crystal	symmetry	system	measured	method	volume [A^3/atom]
Ge2 Ni7 Si2	#156	at 4 GPa	-	DFT-PBEsol	11.4
stannite CuZn2InSe4	-	at 1 GPa	-	DFT-PBE	24.0
Si2GeSn	Cm	-1% biaxial strain in the (001) plane	-	DFT-PBEsol	23.5
MgSO	R3	-	-	DFT-PBE	13.8
B4 Co2 Mo1	#71	+3% biaxial strain in the (010) plane	unstrained B4 Co2 Mo1 (Immm): volume 8.34 Å³/atom (diffraction)	DFT-PBEsol	8.4
ordered PdGe0.5Si0.5	#31	+2% biaxial strain in the (100) plane	-	DFT-PBEsol	15.3
Mo1 S6 Sn1 Ti1	#8	-	-	rev-vdW-DF2	19.8
L12 PdAu3	#221	-	-	DFT-PBEsol	16.3
Ca2 F8 Pb1 Sn1	#99	-	-	PBE+D3	16.2
Ca1 O3 Sr2	#164	+2.4% biaxial strain in the (0001) plane	-	DFT-PBE	17.0
L12 AuCu3	-	-0.8% biaxial strain in the (001) plane	unstrained AuCu3 (Pm-3m): volume 13.08 Å³/atom (diffraction)	PET-OMat-S (machine-learned potential)	13.3
Al1 Ga1 Se3	#8	-	-	DFT-PBEsol	22.0
ordered Hf0.4Zr0.2Ti0.4N	#44	-1.6% biaxial strain in the (100) plane	-	DFT (r2SCAN)	10.7
ordered InP0.5Sb0.5	#156	P3m1 order with 38% unlike pairs	-	PET-OMat-S (machine-learned potential)	31.4
ordered Ga0.5Sc0.5N	#115	-	-	PET-OMAD-S (machine-learned potential)	12.8
MnV2O6	C2/m	at 4 GPa	-	DFT (LDA)	10.0
HfWN2	P-6m2	at 8 GPa	-	SevenNet-0 (machine-learned potential)	10.1
O3 Sc1 Y1	#194	-	-	MACE-MPA-0 (machine-learned potential)	13.9
C1 O2	#225	-	C1 O2 (Pa-3): volume 14.82 Å³/atom (150 K, diffraction)	SevenNet-l3i5 (machine-learned potential)	7.4
Ge1 Ni2	#194	-	-	PET-OMat-S (machine-learned potential)	11.8
Ag1 Br1 Cl1 Na1	#160	+3% biaxial strain in the (0001) plane	-	DFT (r2SCAN)	24.1
In3GaN4	Pm	+1% uniaxial strain along [010]	-	MACE-MPA-0 (machine-learned potential)	15.0
Cl6 Cr1 K3 Na1	#166	-	-	DFT-PBEsol	28.2
ordered W0.2Mo0.8S2	#8	+1% biaxial strain in the (100) plane	-	PBE+D3(BJ)	17.5